Computed values

DFT (PBEsol) gives Mn2GeAl in P4/mmm a mean atomic volume of 12.1 Å³ per atom.
DFT (r2SCAN) predicts that orthorhombic In6AsSb5 in Pmm2 has an E_f of -0.26 eV atom⁻¹.
hybrid DFT (HSE06) gives a sheet of Ge2SeTe an electron effective mass m* of 0.10 m_0.
PBEsol+D3 predicts that CIF3 in Cmc21 (+1.5% biaxial strain in the (010) plane, other dimensions held) has an elastic strain energy of 0.513 meV atom⁻¹ and an avg. in-plane stress (+ = tension) of 0.266 GPa.
PET-OMat-S (machine-learned potential) gives hexagonal AuCaSb in P6_3mc a modulus of rigidity (Hill average) of 24.02 GPa, an aggregate Young's modulus Y (VRH) of 61.29 GPa, a single-crystal elastic constant C11 of 114.9 GPa, a single-crystal elastic constant C12 of 64.17 GPa, a single-crystal elastic constant C13 of 26.07 GPa and a single-crystal elastic constant C33 of 37.24 GPa.
WC gives cubic MnPbNaH6 in F-43m a density of states within about 0.2 eV of the Fermi energy of 0.357 states/eV per atom, a spin polarization near the Fermi level of -100 %, a modulus of rigidity (Hill average) of 18.72 GPa, an aggregate Young's modulus Y (VRH) of 48.23 GPa, a single-crystal elastic constant C11 of 65.08 GPa and a single-crystal elastic constant C12 of 24.37 GPa.
hybrid DFT (HSE06) gives trigonal Al6In2Sb5As3 in P3m1 ((0001) plane strained biaxially by -0.5%) a strong-absorption edge at α = 10 × 10⁴ cm⁻¹ of 2.721 eV, a reflectance R at λ = 589 nm of 32.02 %, a n at 589 nm of 3.599, an extinction coefficient k at 589 nm of 0.161, a n at 193 nm of 1.141 and an extinction coefficient k at 193 nm of 2.492.
DFT (r2SCAN) gives tetragonal Pb4MgSSe4 in I4/m a hole effective mass m_h* harmonically averaged over directions of 0.225 m_0.
HSEsol gives D022 tantalum trialuminide a density of states within about 0.2 eV of the Fermi energy of 0.084 states/eV per atom.
MACE-MPA-0 (machine-learned potential) predicts that cubic lithium peroxide (LiO) in F-43m has a mean atomic volume of 11.0 Å³ per atom. In the lab, LiO (P63/mmc) shows a volume of 8.47 Å³/atom (diffraction).
PBEsol+DMFT predicts that epsilon-cobalt in P4_132 ((001) plane strained biaxially by -2.4%) has a maximum dynamically screened moment of a d shell in the paramagnetic state of 0.753 μB, a maximum equal-time d-shell moment of 1.610 μB and a m*/m_band of 2.054.
DFT (PBEsol) gives Fe5Co5PtNi in Imm2 a lattice parameter a of 3.909 angstrom, a unit-cell edge length b of 3.913 angstrom, a c of 17.75 angstrom, a mass per unit volume of 10.12 g/cm3, an average nearest-neighbor distance of 2.414 angstrom and a shortest Pt–neighbor distance in the first coordination shell of 2.549 angstrom.